Calculated properties

With HSE06+D3(BJ), we obtain for a nanosheet of Bi2Te3 (R-3m) (1 layer) a CBM depth below vacuum of 4.2 eV. In experiments on Bi2Te3 (R-3m), the electron affinity is 5.2 eV.
Calculations on a nanosheet of WMoTe4 (Cm) (2 layers) with PBE+D3(BJ) (remark: doubtful) yield a CBM depth below vacuum of 3.7 eV.
Calculations on the (001) surface of CaF2 (Pnma) (3.5 Å film) with DFT (PBEsol) yield a CBM depth below vacuum of 1.6 eV.
With DFT-LDA, we obtain for a nanosheet of orthorhombic SnSe (Pnma) (2 layers) a CBM depth below vacuum of 3.8 eV. As measured, SnSe (orthorhombic (GeS-type, Pnma)) has an electron affinity of 4.03 eV ((100) face, photoemission plus optical absorption).